DFT results

| Compound | Symmetry | System | Method | Remark | Polycrystalline longitudinal sound velocity [km s⁻¹] | Transverse acoustic velocity vT in polycrystalline form [km s⁻¹] | Debye temperature (elastic) [K] | measured |
|---|---|---|---|---|---|---|---|---|
| SrCaBi3 | C2/c | - | r2SCAN meta-GGA | - | 2.874 | 1.482 | 152.4 | - |
| SrCaSn | F-43m | - | PET-OMat-S (machine-learned potential) | - | 3.835 | 2.284 | 220.7 | - |
| Ca4LaY3Zn4 | Cm | - | DFT (PBEsol) | doubtful: it relaxed to a cell whose proportions differ from the given one's by over 8% | 3.963 | 2.324 | 254.4 | - |
| Sr2Al2Si2PN5 | P1 | - | DFT (PBEsol) | - | 7.732 | 4.334 | 600.2 | - |
| LiHfPtAl | F-43m | - | MACE-MPA-0 (machine-learned potential) | - | 5.026 | 2.758 | 366.8 | - |
| Ba2ZnSeO6 | Fm-3m | - | MACE-MPA-0+D3(BJ) (machine-learned potential) | - | 5.413 | 2.879 | 407.1 | - |
| LiYAuTl | F-43m | - | MACE-MPA-0 (machine-learned potential) | - | 3.320 | 1.725 | 208.9 | - |
| GaAlBSb3 | C2221 | - | DFT (PBEsol) | - | 4.701 | 2.731 | 310.1 | - |
| Na2LiSb | F-43m | - | MACE-MPA-0+D3(BJ) (machine-learned potential) | - | 4.353 | 2.517 | 298.5 | - |
| RuCu3 | Cmmm | - | DFT (PBEsol) | - | 5.568 | 2.824 | 411.5 | - |
| TiPd7 | Fm-3m | - | GFN1-xTB (tight binding) | - | 4.337 | 1.927 | 259.7 | - |
| TiMnRhGe | F-43m | - | DFT-LDA | - | 6.520 | 3.466 | 495.9 | - |
| La4Rh4AgAu | C2/m | - | r2SCAN meta-GGA | - | 3.413 | 1.357 | 160.0 | - |
| Ca2Pt2CoNiP4 | C222 | - | DFT (PBEsol) | - | 5.173 | 2.726 | 366.9 | - |
| Ti6In2CN | Fm-3m | - | r2SCAN meta-GGA | - | 6.404 | 3.292 | 445.6 | - |
| Ba2TiPtO6 | Fm-3m | - | PET-OMAD-S (machine-learned potential) | - | 6.072 | 3.369 | 479.1 | - |
| CaTiIrIn | F-43m | - | PET-OMat-S (machine-learned potential) | - | 4.030 | 1.680 | 213.7 | - |
| LiScAuTl | F-43m | - | PET-MAD-S 1.6 (machine-learned potential) | - | 3.200 | 1.547 | 195.1 | - |
| YLuZnIn | I4/mmm | - | DFT (PBEsol) | - | 3.862 | 2.175 | 254.1 | - |
| Ra2Mg4Se3S3 | C2 | - | DFT (PBEsol) | - | 4.270 | 2.394 | 271.8 | - |
| FeCo2Pd | P4mm | - | r2SCAN meta-GGA | doubtful: it relaxed to a cell whose proportions differ from the given one's by over 8% | 5.466 | 2.684 | 388.4 | - |
| Nb3AuN | Pm-3m | - | MACE-MPA-0 (machine-learned potential) | - | 6.034 | 2.884 | 388.5 | - |
| LiTlC | F-43m | - | DFT (PBEsol) | - | 4.229 | 2.538 | 346.9 | - |
| SrZnHgAl2 | Cmcm | - | DFT (PBEsol) | - | 4.215 | 2.425 | 288.9 | - |
| Re7Os | P-6m2 | - | r2SCAN meta-GGA | - | 5.593 | 3.041 | 413.2 | - |
| Zr2Ta3Nb3O12 | P1 | - | DFT (PBEsol) | - | 5.652 | 2.977 | 413.2 | - |
| Si | Ia-3 | pressure: 4 GPa | PET-OMAD-S (machine-learned potential) | - | 7.091 | 3.037 | 395.8 | Si (Fd-3m) at ambient pressure: longitudinal speed of sound 8.43 km/s (approximate, anisotropic), transverse speed of sound 5.5 km/s; Si (Ia-3) at ambient pressure: Debye temperature 517 K (polycrystal, calorimetric, low-temperature heat capacity) |
| Ag3PSe4 | P-43m | - | PET-OMAD-S (machine-learned potential) | - | 3.592 | 1.539 | 178.7 | - |
| Y2Co2RhSn | C2/m | - | DFT (PBEsol) | - | 4.758 | 2.352 | 304.1 | - |
| Sr2AgIn3 | Cm | - | DFT (PBEsol) | - | 3.461 | 1.948 | 213.6 | - |
| Mg2HgZnTe3S | Cm | - | DFT (PBEsol) | - | 3.547 | 1.737 | 188.3 | - |
| TiW3 | Fm-3m | - | PET-OMAD-S (machine-learned potential) | - | 4.573 | 2.098 | 282.1 | - |